Formula, Space group, System, Method, Remark, Result, expt.
Sr8Sn3GeP8, No. 1, -, HSE06, -, calculated lowest direct bandgap 1.138 eV, -
SmCoSi, No. 129, -, LDA, -, DOS within ~0.2 eV of EF 4.205 states/eV per atom; spin polarization P close to the Fermi level 83.88 %; maximum spin magnetic moment on a single atom 5.566 Bohr magnetons, -
wurtzite ZnTe, -, -1% uniaxial strain along [11-20], HSE06, -, CBM effective mass 0.12 m_0, unstrained ZnTe (F-43m): electron mass = 0.13 m_e
Au2AlBSe4, No. 82, -, r2SCAN-L, -, CBM effective mass 0.09 m_0, -
ordered Al0.625Ga0.375N, No. 21, "+1.5% uniaxial strain along [100], other dimensions held", mBJ, doubtful, hole effective mass mh* harmonically averaged over directions 0.636 m_0, -
ordered Mg0.2Cd0.8Te, No. 160, -, vdW-DF-C09, -, hole effective mass mh* harmonically averaged over directions 0.198 m_0, -
ZnTiF6, Fm-3m, -, PBEsol, -, a-axis lattice constant 7.766 Å; theoretical density 3.223 g/cm3; average nearest-neighbour interatomic distance 1.889 Å, -
Cd3SiS2F6, P-3m1, -, r2SCAN+D3(BJ), -, CBM effective mass 0.41 m_0, -
Ti4Zr4CN, No. 12, -, PBEsol, -, formation energy per atom -0.62 eV atom⁻¹, -
ZrNbTa2Ge2, No. 99, -, r2SCAN, -, DOS within ~0.2 eV of EF 0.404 states/eV per atom, -
Zr3S2Se2Te2, P-3m1, +1% biaxial strain in the (0001) plane, rev-vdW-DF2, -, calculated band-gap energy 0.00 eV, -
cubic double perovskite ScPb2TaO6, -, -, BEEF-vdW, -, CBM effective mass 0.29 m_0, -
HfZrTi2O8, P-42m, -, PBEsol, -, volume 10.3 Å3/atom, -
C10H8As3O6V, C2, -, DSH, -, calculated band-gap energy 3.68 eV, -
Rb2MgIBr3, No. 71, -, r2SCAN, -, formation energy per atom -1.87 eV atom⁻¹, -
CdGa4P4S, No. 160, +1.5% biaxial strain in the (10-10) plane, PET-OMAD-S (machine-learned potential), -, volume 21.3 Å3/atom, -